First-principles data

CoAsS (Pca21) by MACE-MPA-0 (machine-learned potential) -> atomic volume 14.7 Å³/atom; vs measured: volume 14.49 Å³/atom (diffraction)
platinum boride (Pt4B) (R-3m) by GGA-PBEsol -> atomic volume 13.9 Å³/atom
ScZr2Zn3 (P4/mmm) by PET-MAD-S 1.6 (machine-learned potential) -> atomic volume 18.4 Å³/atom
potassium oxide (P42/mnm) by HSE -> atomic volume 25.9 Å³/atom; vs measured: K2O (Fm-3m): volume 22.22 Å³/atom (diffraction)
barium silver phosphide (Ba4AgP) (P2/m) by r²SCAN -> atomic volume 51.1 Å³/atom
Sr2Ni3 (P-3m1) by MACE-MPA-0 (machine-learned potential) -> atomic volume 24.5 Å³/atom
Ti-Co-Al compound TiCo2Al5 (I4/mmm) by r²SCAN -> atomic volume 13.5 Å³/atom
rhombohedral barium titanate (R3m) by r²SCAN -> atomic volume 13.0 Å³/atom; vs measured: volume 12.84 Å³/atom (diffraction)